Simulation summary

Na2CaHfTe4 (space group P2/m) (at 6 GPa) was studied in HSE06, where its volume per atom equals 26.6 Å³ per atom.

Within PBEsol, monoclinic In2SnI4 (space group #12) (at a pressure of 0.5 GPa) is found to have a calculated minimum direct band gap of 0.585 eV.

Within LDA, rhombohedral NaAgN2O6 (space group #148) (remark: doubtful: it includes the strain energy of another functional's geometry) is found to have a heat of formation of -0.88 eV per atom.

Hf2RuCu (space group Fm-3m) (+1.6% uniaxial strain along [110], other dimensions held) was studied in PET-OMAD-S (machine-learned potential), where its strain energy E_s equals 2.963 meV/atom and its axial stress under uniaxial loading (tensile positive) equals 3.515 GPa.

hexagonal LuZrZn6 (space group #187) was studied in r2SCAN+D3(BJ)-ATM, where its heat of formation equals -0.32 eV per atom.

Cu2CdTiS4 (space group I-42m) (-0.5% uniaxial strain along [100]) was studied in r²SCAN, where its strain energy E_s equals 0.063 meV/atom and its axial stress under uniaxial loading (tensile positive) equals -0.199 GPa.

Within LDA, trigonal NiSbTe (space group #156) is found to have a volume per atom of 21.1 Å³ per atom.

Within MACE-MPA-0 (machine-learned potential), tetragonal Lu3Ni2Au (space group #123) (remark: without LO-TO splitting) is found to have a highest-frequency Γ mode without LO–TO splitting of 114 cm^-1.

orthorhombic Li5NBr2 (space group #71) (at a pressure of 12 GPa) was studied in r²SCAN, where its unit cell dimension a equals 3.702 Å, its cell parameter along the b axis equals 5.459 Å, its c-axis lattice parameter equals 10.49 Å, its crystallographic density D_x equals 3.265 g/cc, its average nearest-neighbor distance equals 1.969 Å and its minimum first-shell coordination distance d_min of N equals 1.814 Å. In experiments on Li5NBr2 (Immm), a = 6.024, b = 11.796, c = 3.907 Å (powder X-ray diffraction, on the paper's own axes).

monoclinic Y2AlInO6 (space group #8) was studied in vdW-DF2, where its volume per atom equals 13.7 Å³ per atom.

monoclinic CaZn2PBr3 (space group #6) was studied in LDA, where its heat of formation equals -1.18 eV per atom.

Within PET-MAD-S 1.6 (machine-learned potential), rhombohedral Pb3Zn2S4Te (space group #160) is found to have a heat of formation of -0.58 eV per atom.

Within PBEsol, WRu2Ni (space group P4/mmm) is found to have a volume per atom of 13.1 Å³ per atom.

monoclinic ZrSnPtSe6 (space group #8) was studied in HSE06+D3(BJ), where its calculated VBM–CBM gap equals 1.07 eV.

orthorhombic MnFeInGa (space group #47) (under biaxial strain of -3% in the (010) plane) was studied in SevenNet-l3i5 (machine-learned potential) (remark: doubtful: it relaxed to a cell whose proportions differ from the given one's by over 8%), where its volume per atom equals 14.7 Å³ per atom.

Within SevenNet-l3i5 (machine-learned potential), hexagonal KAgTe (space group #194) is found to have a lowest zone-center optical phonon frequency (negative if imaginary) of 30.52 cm^-1.

orthorhombic Rb2PdTe2 (space group #71) was studied in PET-OMat-S (machine-learned potential), where its volume per atom equals 36.3 Å³ per atom.

Within PBEsol, rhombohedral ordered Sc0.5Al0.5N (space group #160) (at a pressure of 8 GPa) is found to have a calculated VBM–CBM gap of 2.96 eV.

Within HSE06, Sn2Pb3Se2Te3 (space group R3m) (-1.6% uniaxial strain along [1-100]) is found to have a calculated VBM–CBM gap of 0.37 eV.

Within WC, B19 MoPt is found to have a density of states within about 0.2 eV of the Fermi energy of 0.755 states/eV per atom and a ⟨v_F⟩ of 3.637 10⁵ m/s.

Within PBEsol, trigonal LiLuSTe (space group #156) is found to have a direction-averaged hole mass m_h (harmonic mean) of 0.321 mₑ, a G_VRH of 14.34 GPa, a Young's modulus E in the Hill approximation of 38.73 GPa, a C11 of 85.25 GPa and a C12 of 28.76 GPa.

Within HSE06, trigonal CoNiW2Sb4 (space group #164) is found to have a C33 of 255.3 GPa, a C44 of 129.3 GPa, a ν (Hill average) of 0.276, a polycrystalline P-wave velocity of 4.868 km s⁻¹, a polycrystalline transverse sound velocity of 2.708 km s⁻¹ and a Debye characteristic temperature from elastic data of 341.7 K.

tetragonal MoPdZn2 (space group #123) was studied in OFR2, where its density of states within about 0.2 eV of the Fermi energy equals 0.494 states/eV per atom and its ⟨v_F⟩ equals 5.567 10⁵ m/s.

Within PBEsol, tetragonal Ba2Mg (space group #139) (constrained to the Ba2Al lattice) is found to have a (ρλ)_c of 25.32 10⁻¹⁶ Ω m².

Ca3In2Ga (space group Cmmm) was studied in r²SCAN, where its density of states within about 0.2 eV of the Fermi energy equals 0.409 states/eV per atom, its Drude ħω_p (rms average over x, y and z) equals 6.122 eV and its (ρλ)_avg over directions equals 12.62 10⁻¹⁶ Ω m².

BeTe (space group F-43m) (-1.5% uniaxial strain along [110]) was studied in PET-OMat-S (machine-learned potential) (remark: without LO-TO splitting), where its highest-frequency Γ mode without LO–TO splitting equals 469 cm^-1. In experiments on BeTe (F-43m), the highest zone-centre phonon is 461 cm⁻¹ (film, Raman scattering).

trigonal Ca3Zn3S5Se (space group #156) was studied in AK13, where its direction-averaged hole mass m_h (harmonic mean) equals 0.608 mₑ.

Within PBEsol, orthorhombic BeGePAs (space group #24) is found to have a direction-averaged hole mass m_h (harmonic mean) of 0.215 mₑ, a G_VRH of 58.90 GPa, a Young's modulus E in the Hill approximation of 142.7 GPa, a ν (Hill average) of 0.211 and a polycrystalline P-wave velocity of 6.167 km s⁻¹.

Within r²SCAN, tetragonal Cd2GeSe4 (space group #121) (under biaxial strain of +1.6% in the (001) plane) is found to have a strain energy E_s of 1.108 meV/atom and an avg. in-plane stress (+ = tension) of 0.392 GPa.

Within r²SCAN, monoclinic Ag2B2SeTe3 (space group #5) is found to have a unit cell dimension a of 11.39 Å, a cell parameter along the b axis of 6.153 Å, a c-axis lattice parameter of 5.954 Å, a crystallographic density D_x of 6.343 g/cc, an average nearest-neighbor distance of 2.320 Å and a conventional unit cell angle β of 118.7 °.

Within rSCAN, LiMgInO3 (space group Imm2) (remark: doubtful: it includes the strain energy of another functional's geometry) is found to have a heat of formation of -2.33 eV per atom.

Cd8S2Te5Se (space group P1) was studied in SevenNet-l3i5 (machine-learned potential), where its G_VRH equals 12.55 GPa, its Young's modulus E in the Hill approximation equals 33.94 GPa, its highest Gamma-point phonon wavenumber of the calculated cell equals 238.5 cm^-1, its alloy formation enthalpy from the Pmn21 parent compounds Cd4SSe3 and Cd4STe3 equals 3.809 meV/atom, its ν (Hill average) equals 0.352 and its polycrystalline P-wave velocity equals 3.219 km s⁻¹.